DFT results

r2SCAN+rVV10 run on Cs2ZnGe3Se8 [P212121] finished: volume = 29.9 Å³/atom; vs lab value: volume 30.14 Å³/atom (293 K, diffraction)
PBE run on orthorhombic platinum monosilicide [Pnma] finished: volume = 15.4 Å³/atom; vs lab value: volume 14.95 Å³/atom (diffraction)
optB86b-vdW run on orthorhombic La-4310 [Cmce] finished: volume = 12.0 Å³/atom; vs lab value: volume 12.16 Å³/atom (diffraction)
BLYP run on monoclinic Li2ZrO3 [C2/c] finished: volume = 10.8 Å³/atom
BEEF-vdW run on colquiriite lithium calcium hexafluoroaluminate finished: volume = 12.3 Å³/atom; vs lab value: volume 11.63 Å³/atom (diffraction)
vdW-DF3-opt2 run on nickel finished: volume = 10.6 Å³/atom; vs lab value: volume 10.94 Å³/atom (diffraction)
r2SCAN+rVV10 run on wolframite-type ferrous tungstate finished: volume = 10.9 Å³/atom; vs lab value: volume 11.26 Å³/atom (diffraction)
r2SCAN+D3 run on Mg₂Cu [Fddd] finished: volume = 17.3 Å³/atom; vs lab value: volume 18.22 Å³/atom (diffraction)
PBEsol, at 300 K with vibrations, on the crystal relaxed again in that run on Mn2SiO4 [Pnma] finished: volume = 11.4 Å³/atom; vs lab value: volume 11.62 Å³/atom (diffraction)
B3LYP run on ZnAs2 [P21/c] finished: volume = 24.9 Å³/atom; vs lab value: volume 23.29 Å³/atom (diffraction)
vdW-DF2 run on rhombohedral B4C [R-3m] finished: volume = 7.6 Å³/atom
revTPSS run on D88 pentatitanium trisilicide finished: volume = 15.1 Å³/atom; vs lab value: volume 15.57 Å³/atom (diffraction)
PBEsol run on half-Heusler LiCdP [F-43m] finished: volume = 18.3 Å³/atom
rev-vdW-DF2 run on barium boride [Pm3̄m] finished: volume = 11.0 Å³/atom; vs lab value: volume 11.11 Å³/atom (diffraction)
r2SCAN+D4 run on matlockite-type BaClF [P4/nmm] finished: volume = 23.2 Å³/atom; vs lab value: volume 23.56 Å³/atom (diffraction)
vdW-DF-cx run on tungsten tetraboride [P6₃/mmc] finished: volume = 8.3 Å³/atom
SCAN run on YbIn3 [Pm-3m] finished: volume = 23.9 Å³/atom; vs lab value: volume 24.51 Å³/atom (diffraction)
LAK run on Ni₃Sn₄ [C2/m] finished: volume = 18.8 Å³/atom; vs lab value: volume 17.86 Å³/atom (diffraction)
HSE06 run on NaB15 [Imma] finished: volume = 7.8 Å³/atom; vs lab value: volume 7.92 Å³/atom (diffraction)
r2SCAN+D4 run on rhombohedral elemental sulfur finished: volume = 23.6 Å³/atom; vs lab value: volume 24.10 Å³/atom (diffraction)
LDA run on KAg₁₁V₄O₁₆ [Pbca] finished: volume = 13.2 Å³/atom
HSE06+D3 run on LiEuPSe₄ [Ama2] finished: volume = 24.1 Å³/atom
r2SCAN0 run on rock-salt LaN [Fm-3m] finished: volume = 18.5 Å³/atom; vs lab value: volume 18.50 Å³/atom (diffraction)
r2SCAN+D3 run on zinc antimonate [P4₂/mnm] finished: volume = 11.2 Å³/atom; vs lab value: volume 11.19 Å³/atom (diffraction)